With GGA-PBEsol, we obtain for tetragonal Ba2VTaO6 in P4/mmm, #123 an elastic stiffness constant C13 of 86.99 GPa, an elastic stiffness constant C33 of 281.4 GPa, an elastic stiffness constant C44 of 106.7 GPa and a maximum spin magnetic moment on a single atom of 1.529 Bohr magnetons.
Calculations on tetragonal CuIn2Te4 in I-4, #82 (+2% biaxial strain in the (100) plane) with SCAN yield an electronic DOS in a window of about ±0.2 eV centered on the Fermi energy of 0.517 states/eV per atom.
Calculations on monoclinic ordered Ga0.75Al0.25N in Cm, #8 (+2.4% uniaxial strain along [001], other dimensions held) with GGA-PBEsol yield an avg. NN distance rNN of 1.935 Å, a minimum distance from N to its nearest neighbors of 1.915 Å and a largest N–ligand distance in the first coordination shell of 1.979 Å.
Calculations on Sr2HfNbO6 in P4/mmm with MACE-MPA-0 (machine-learned potential) yield a Hill shear modulus of 82.55 GPa, a VRH Young's modulus of 211.4 GPa, an elastic stiffness constant C11 of 262.6 GPa, an elastic stiffness constant C12 of 136.3 GPa, an elastic stiffness constant C13 of 78.42 GPa and an elastic stiffness constant C33 of 330.9 GPa.
With LAK, we obtain for CaF2-type cobalt disilicide (at 5 GPa) a computed bandgap energy of 0.00 eV.
Calculations on C15 LaIr2 (-3% biaxial strain in the (001) plane) with GGA-PBE yield a volume per atom of 18.8 Å^3/atom. Experimentally, unstrained LaIr2 (Fd-3m) has a volume of 18.92 Å³/atom (diffraction).
With GGA-PBE, we obtain for hexagonal ordered Ge0.75Si0.25 in P-6m2, #187 (+1% uniaxial strain along [0001]) (remark: doubtful: the gap is so narrow that the bands may be crossed or inverted) a computed lowest direct band-gap energy E_dir of 0.151 eV.
Calculations on orthorhombic ordered W0.25Mo0.75S2 in Pmm2, #25 (+1.8% shear strain between [100] and [010]) with HSE yield a computed bandgap energy of 1.35 eV.
Calculations on InScO3 in R-3c with WC yield a volume per atom of 12.3 Å^3/atom.
With vdW-DF-cx, we obtain for zinc-blende CdSe in F-43m a Hill shear modulus of 13.94 GPa, a VRH Young's modulus of 38.77 GPa and an elastic stiffness constant C44 of 21.82 GPa. As measured, CdSe (F-43m) has a Young's modulus of 53 GPa (film, on GaSb (211)B substrate, nanoindentation). As measured, CdSe (P63mc) has a shear modulus of 15.3 GPa.
Calculations on rhombohedral Li8HfO6 in R-3, #148 with SCAN yield a computed lowest direct band-gap energy E_dir of 6.321 eV.
With revTPSS, we obtain for trigonal In2CS in P3m1, #156 a computed bandgap energy of 0.00 eV.
With SevenNet-0 (machine-learned potential), we obtain for monoclinic ordered PtGe0.5Si0.5 in P2_1/m, #11 (+3% biaxial strain in the (010) plane) a volume per atom of 16.2 Å^3/atom.
With RPBE, we obtain for anti-Ruddlesden-Popper Ca4Sb2O in I4/mmm, #139 an electron effective mass m* of 0.23 m0.
With GGA-PBEsol, we obtain for orthorhombic In3N2As in Imm2, #44 (-1% biaxial strain in the (001) plane) a lattice parameter along the a axis of 3.696 Å, a lattice constant b of 11.25 Å, a lattice parameter c of 5.423 Å, a crystallographic density Dx of 6.588 g/cm³, an avg. NN distance rNN of 2.238 Å and a minimum distance from As to its nearest neighbors of 2.579 Å.
With r²SCAN, we obtain for trigonal InGaNSb in P3m1, #156 an electronic DOS in a window of about ±0.2 eV centered on the Fermi energy of 0.151 states/eV per atom.
Calculations on orthorhombic MnGaAl3O7 in Cmme, #67 with PBE+U yield a lattice parameter along the a axis of 8.993 Å, a lattice constant b of 13.54 Å and a lattice parameter c of 4.871 Å.
With revPBE, we obtain for tetragonal HfMoO5 in I4mm, #107 a volume per atom of 19.8 Å^3/atom.
Calculations on trigonal Mn2BiBr in P3m1, #156 with PET-OMat-S (machine-learned potential) (remark: doubtful: it relaxed to a cell whose proportions differ from the given one's by over 8%) yield a frequency of the lowest Γ-point optical mode (negative values denote imaginary frequencies) of 17.43 cm^-1.
With GGA-PBE, we obtain for orthorhombic ordered HfSn0.5Si0.25Ge0.25O4 in Pmmm, #47 (+1% uniaxial strain along [010]) a computed lowest direct band-gap energy E_dir of 1.873 eV.
With r2SCAN+D3(BJ), we obtain for MgZn7O8 in Pm (-1.6% uniaxial strain along [010]) a mh* (harmonic average over directions) of 0.662 m0.
Calculations on monoclinic Sr2CP2Cl2 in C2/m, #12 (-2% biaxial strain in the (001) plane) with GLLB-SC yield a computed bandgap energy of 2.60 eV.
With LDA, we obtain for rock-salt cadmium sulphide in Fm-3m, #225 a volume per atom of 19.1 Å^3/atom. Measurements on CdS (F-43m) find a volume of 24.81 Å³/atom (diffraction).
Calculations on In7N2P3As2 in Imm2 with PET-OMat-S (machine-learned potential) yield a Debye temperature from elastic wave velocities of 279.8 K.